DFT results

When scandium orthoborate (ScBO₃) [C2/c] is calculated with HSE06, the calculated bandgap energy is 6.2 eV.

We ran r2SCAN on NiCuZn₂ [I4/mmm] and found that its calculated bandgap energy is 0.0 eV.

We ran HSEsol on Cs₂₀As₄PoS₁₅F₈ [Cm] and found that its calculated bandgap energy is 2.5 eV.

We ran HSE06 on MgZnAl₂As₂Te₂ [P4̄2₁m] and found that its calculated bandgap energy is 2.4 eV.

When beta-tellurium(IV) oxide [Pbca] is calculated with HSE06, the calculated bandgap energy is 3.3 eV. When it is measured, the optical gap is 3.7 eV (optical absorption).

We ran HSE06 on NaCa₁₂BiSn₄Te₁₈ [P4/mmm] and found that its calculated bandgap energy is 0.6 eV.

We ran r2SCAN on TiMo₃N₄ [P6₃mc] and found that its calculated bandgap energy is 0.0 eV.

When CsBa₃Nb₄O₁₃ [P4/mmm] is calculated with r2SCAN, the calculated bandgap energy is 0.0 eV.

We ran r2SCANh on Na₂BaCuGaSi₃ [Pmn2₁] and found that its calculated bandgap energy is 0.9 eV.

We ran HSE06 on Pb12Ti10NbTcO36 [Fmm2] and found that its calculated bandgap energy is 1.7 eV.

We ran HSE06 on BaLa₂O₄ [Fd3̄m] and found that its calculated bandgap energy is 4.8 eV.

We ran HSE06 on Al24ZrGe4TcO48 [P2] and found that its calculated bandgap energy is 2.9 eV.

When Ca₈MgCd₃As₄Te₆ [P3̄m1] is calculated with HSE06, the calculated bandgap energy is 1.8 eV.

We ran HSE06 on Cs₆HfTeF₈ [Fm3̄m] and found that its calculated bandgap energy is 2.9 eV.

We ran r2SCAN on Cu₄CdZnGe₂O₈ [Pbcm] and found that its calculated bandgap energy is 0.7 eV.

When Ca₄Pt₃TiO₁₂ [R3̄] is calculated with HSE06, the calculated bandgap energy is 3.2 eV.